{"formula": "Cd1 Mg1 O6 Zn4", "sg": "P3m1, No. 156", "xc": "DFT-PBEsol", "remark": "without LO-TO splitting", "maximum zone-center phonon frequency (no LO-TO splitting) [cm-1]": 597}
{"formula": "K1 Na2 O3 P1 S1", "sg": "Cm, No. 8", "case": "-1.5% biaxial (001) strain at constant perpendicular cell length", "xc": "DFT-r2SCAN", "remark": "without LO-TO splitting", "maximum zone-center phonon frequency (no LO-TO splitting) [cm-1]": 1061}
{"formula": "Al2 N4 Sc1 Y1", "sg": "P2/m, No. 10", "xc": "DFT-PBEsol", "remark": "without LO-TO splitting", "maximum zone-center phonon frequency (no LO-TO splitting) [cm-1]": 677}
{"formula": "ordered Mg₀.₆Zn₀.₄Te", "sg": "I4̄m2, No. 119", "case": "using the Cd₃Zn₂Te₅ cell parameters", "xc": "DFT-r2SCAN", "remark": "without LO-TO splitting", "maximum zone-center phonon frequency (no LO-TO splitting) [cm-1]": 290}
{"formula": "Al1 As1 Ga3 N3", "sg": "Pm, No. 6", "case": "-2.4% isotropic strain within the (001) plane", "xc": "SevenNet-0 (machine-learned potential)", "remark": "doubtful: it relaxed to a cell whose proportions differ from the given one's by over 8%; without LO-TO splitting", "maximum zone-center phonon frequency (no LO-TO splitting) [cm-1]": 686}
{"formula": "NbRu3Si4", "sg": "R3", "xc": "DFT-PBEsol", "remark": "without LO-TO splitting", "maximum zone-center phonon frequency (no LO-TO splitting) [cm-1]": 438}
{"formula": "Ge1 Rh1 Ti1", "sg": "P6̄2m, No. 189", "xc": "PET-MAD-S 1.6 (machine-learned potential)", "remark": "without LO-TO splitting", "maximum zone-center phonon frequency (no LO-TO splitting) [cm-1]": 284}
{"formula": "In3 P3 S3 Tl2", "sg": "Pm, No. 6", "xc": "DFT-HSE06", "remark": "without LO-TO splitting", "maximum zone-center phonon frequency (no LO-TO splitting) [cm-1]": 361}
{"formula": "hafnon (HfSiO₄)", "case": "-1% isotropic strain within the (100) plane", "experimental value": "unstrained HfSiO4 (I41/amd): highest zone-centre phonon 1022 cm⁻¹ (powder, Raman spectroscopy)", "xc": "DFT-PBEsol", "remark": "without LO-TO splitting", "maximum zone-center phonon frequency (no LO-TO splitting) [cm-1]": 1031}
{"formula": "C2 Ge2 Pb3 Sn1", "sg": "Pmm2, No. 25", "xc": "DFT-r2SCAN", "remark": "without LO-TO splitting", "maximum zone-center phonon frequency (no LO-TO splitting) [cm-1]": 462}
{"formula": "Rb2CdI3Cl", "sg": "Immm", "xc": "r2SCAN+D3(BJ)", "remark": "without LO-TO splitting", "maximum zone-center phonon frequency (no LO-TO splitting) [cm-1]": 222}
{"formula": "Al1 C2 Nb2", "sg": "Immm, No. 71", "xc": "DFT-PBEsol", "remark": "without LO-TO splitting", "maximum zone-center phonon frequency (no LO-TO splitting) [cm-1]": 635}
{"formula": "Ga1 In3 S3 Se1", "sg": "Pm, No. 6", "xc": "DFT-HSE06", "remark": "without LO-TO splitting", "maximum zone-center phonon frequency (no LO-TO splitting) [cm-1]": 353}
{"formula": "Au1 Lu3 Ni2", "sg": "P4/mmm, No. 123", "xc": "DFT-HSE06", "remark": "without LO-TO splitting", "maximum zone-center phonon frequency (no LO-TO splitting) [cm-1]": 140}
{"formula": "ordered Sn₀.₂Ge₀.₈", "sg": "Imma, No. 74", "xc": "PET-OMat-S (machine-learned potential)", "remark": "without LO-TO splitting", "maximum zone-center phonon frequency (no LO-TO splitting) [cm-1]": 260}
{"formula": "Ag1 Cu1 In2 Te4", "sg": "I4̄, No. 82", "xc": "DFT-HSE06", "remark": "without LO-TO splitting", "maximum zone-center phonon frequency (no LO-TO splitting) [cm-1]": 172}
{"formula": "IrN2", "sg": "P21/c", "case": "-2.4% biaxial strain in the (010) plane", "xc": "DFT-HSE06", "remark": "without LO-TO splitting", "maximum zone-center phonon frequency (no LO-TO splitting) [cm-1]": 1043}
{"formula": "Se2 Te1 Zn3", "sg": "Imm2, No. 44", "case": "+1.5% isotropic strain within the (001) plane", "xc": "DFT-r2SCAN", "remark": "without LO-TO splitting", "maximum zone-center phonon frequency (no LO-TO splitting) [cm-1]": 211}
{"formula": "As6 Ga5 In1", "sg": "P31m, No. 157", "case": "uniaxial strain ∥ [112̄0]: -1.5%", "xc": "MACE-MPA-0 (machine-learned potential)", "remark": "without LO-TO splitting", "maximum zone-center phonon frequency (no LO-TO splitting) [cm-1]": 251}
{"formula": "Al1 In1 Ni2 Pt2 Ti2", "sg": "P4̄m2, No. 115", "case": "uniaxial strain ∥ [001]: -0.5%", "xc": "SevenNet-0 (machine-learned potential)", "remark": "without LO-TO splitting", "maximum zone-center phonon frequency (no LO-TO splitting) [cm-1]": 285}
{"formula": "Al1 Cd1 Li1 S3", "sg": "Cm, No. 8", "xc": "DFT-PBEsol", "remark": "without LO-TO splitting", "maximum zone-center phonon frequency (no LO-TO splitting) [cm-1]": 470}
{"formula": "Cd1 Ge1 O3", "sg": "R3̄, No. 148", "case": "using the ZnGeO₃ cell parameters", "xc": "DFT-PBEsol", "remark": "without LO-TO splitting", "maximum zone-center phonon frequency (no LO-TO splitting) [cm-1]": 783}
{"formula": "Cu1 Hf1 In1 Pd1", "sg": "F4̄3m, No. 216", "xc": "PET-OMAD-S (machine-learned potential)", "remark": "without LO-TO splitting", "maximum zone-center phonon frequency (no LO-TO splitting) [cm-1]": 160}
{"formula": "B1 Ga1 P2", "sg": "P3m1, No. 156", "case": "+3% biaxial (0001) strain at constant perpendicular cell length", "xc": "PET-OMAD-S+D3(BJ) (machine-learned potential)", "remark": "without LO-TO splitting", "maximum zone-center phonon frequency (no LO-TO splitting) [cm-1]": 708}